DFT results

NaSb(BO3)2 (R-3) was studied in HSE06, on the structure from r2SCAN, where its electronic contribution to the relative permittivity at the HSE06 level equals 2.84.
Within r2SCAN+rVV10, KSbTe2 (Fd-3m, #227) (remark: without LO-TO splitting) is found to have a maximum zone-center phonon frequency (no LO-TO splitting) of 146 cm-1.
Mg2AuAl3 (P63/mmc, #194) was studied in r2SCAN, for the best-conducting or the mean polarisation, where its lowest plasmon energy for the most conductive or the average polarisation equals 13.88 eV.
gallium(II) sulfide (C2/m, #12) was studied in HSE06, where its calculated smallest direct band-gap energy E_g,dir equals 2.21 eV. When GaS (P63/mmc) is measured, the smallest direct gap is 2.92 eV (modulated reflectance at room temperature).
Within r2SCAN, LuSeF (Pnma, #62) is found to have an atomic volume of 18 Å3/atom.
beta-thorium disilicide was studied in PBEsol, Reuss's bound at 300 K, where its PBEsol Reuss bulk modulus K_R at 300 K equals 112 GPa.
Cs2TeSeS (P21, #4) was studied in r2SCAN+rVV10, where its pressure coefficient of the mean refractive index equals 125.78 10⁻³ per GPa, its maximum stress-optic constant C equals 130.98 per TPa, its largest longitudinal-mode acousto-optic figure of merit equals 574.7 10⁻¹⁵ s³/kg and its maximum Brillouin figure of merit n⁷p²/(ρv) equals 8964.3 10⁻⁹ m² s/kg.
SrCoSi3 (I4mm) was studied in r2SCAN, where its formation energy from the elements equals -0.4 eV atom⁻¹.